{"compound": "Ni2PtSe6", "space_group": "C2/m", "method": "r2SCAN+rVV10", "calculated band gap [eV]": 0.00}
{"compound": "Mg2Co3Zn", "space_group": "R-3m", "method": "DFT-r2SCAN", "calculated band gap [eV]": 0.00}
{"compound": "Fe3Ni2N", "space_group": "P4132", "method": "DFT-r2SCAN", "calculated band gap [eV]": 0.00}
{"compound": "Sr2IrNbO6", "space_group": "Fm-3m", "method": "DFT-HSE06", "calculated band gap [eV]": 3.06}
{"compound": "Cs2CuI2Br4", "space_group": "I4/mmm", "method": "DFT-HSE06", "calculated band gap [eV]": 1.33}
{"compound": "RbBa2CrCl8", "space_group": "P-1", "method": "r2SCAN+U+rVV10", "calculated band gap [eV]": 2.40}
{"compound": "Sr3CaPtO6", "space_group": "R-3c", "method": "DFT-HSE06", "calculated band gap [eV]": 4.14}
{"compound": "BaTiS3 (barium titanium trisulfide)", "space_group": "Cmc21", "method": "DFT-r2SCAN", "calculated band gap [eV]": 0.23, "lab value": "BaTiS3 (hexagonal room-temperature phase, P63cm): band gap = 0.3 eV (300 K, scanning tunnelling spectroscopy)"}
{"compound": "La2Al4O9", "space_group": "Pbam", "method": "DFT-HSE06", "calculated band gap [eV]": 5.30}
{"compound": "C3H9NO3S", "space_group": "P212121", "method": "r2SCAN+rVV10", "calculated band gap [eV]": 6.37}
{"compound": "Ti3InB", "space_group": "Pm-3m", "method": "DFT-r2SCAN", "calculated band gap [eV]": 0.00}
{"compound": "zircon-type tantalum orthoborate", "method": "GW (G0W0 from r2SCAN)", "calculated band gap [eV]": 5.62}
{"compound": "CsAg2AlF6", "space_group": "R-3", "method": "DFT-r2SCAN", "calculated band gap [eV]": 3.14}
{"compound": "CaPdF6", "space_group": "R-3", "method": "GW (G0W0 from r2SCAN)", "calculated band gap [eV]": 6.22}
{"compound": "LiCuMgS2", "space_group": "Pccm", "method": "DFT-HSE06", "calculated band gap [eV]": 3.20}
{"compound": "RuSi (ruthenium monosilicide)", "space_group": "P21/c", "method": "DFT-r2SCAN", "calculated band gap [eV]": 0.00, "lab value": "RuSi (P213): band gap = 0.31 eV (activated resistivity)"}
{"compound": "CsMnBr3", "space_group": "R-3m", "method": "DFT-HSE06", "calculated band gap [eV]": 4.64}
{"compound": "KDySiS4", "space_group": "P21", "method": "DFT-HSE06", "remark": "4f levels left out", "calculated band gap [eV]": 3.88}
{"compound": "PtSnO4", "space_group": "Cmmm", "method": "DFT-HSE06", "calculated band gap [eV]": 1.44}
{"compound": "Na2OsF6", "space_group": "P-31m", "method": "DFT-HSE06", "calculated band gap [eV]": 2.29}
{"compound": "InGaGeF6", "space_group": "P3m1", "method": "DFT-HSE06", "calculated band gap [eV]": 4.24}
{"compound": "sternbergite (AgFe2S3)", "space_group": "Cmce", "method": "DFT-HSE06", "calculated band gap [eV]": 2.21}
{"compound": "Li2NbO3", "space_group": "Immm", "method": "DFT-r2SCAN", "calculated band gap [eV]": 0.00}
{"compound": "In3I2Cl", "space_group": "I4/mmm", "method": "DFT-HSE06", "calculated band gap [eV]": 1.37}
{"compound": "K7O2BrCl2", "space_group": "I4/mmm", "method": "DFT-HSE06", "calculated band gap [eV]": 2.16}
{"compound": "TaNb14Sb", "space_group": "P4/mmm", "method": "DFT-r2SCAN", "calculated band gap [eV]": 0.00}
{"compound": "SrCaCdO2Cl2", "space_group": "Cm", "method": "DFT-HSE06", "calculated band gap [eV]": 4.74}
{"compound": "BeSnAsP", "space_group": "I212121", "method": "DFT-HSE06", "calculated band gap [eV]": 1.38}
{"compound": "Ti3Ni2Si3", "space_group": "Cmcm", "method": "DFT-HSE06", "calculated band gap [eV]": 0.00}
{"compound": "KGaAsH", "space_group": "P3m1", "method": "DFT-HSE06", "calculated band gap [eV]": 1.89}
{"compound": "cubic pyrochlore calcium pyrotantalate", "method": "GW (G0W0 from r2SCAN)", "calculated band gap [eV]": 4.62}
{"compound": "AlNb4Te4Se4", "space_group": "F-43m", "method": "DFT-HSE06", "calculated band gap [eV]": 0.90}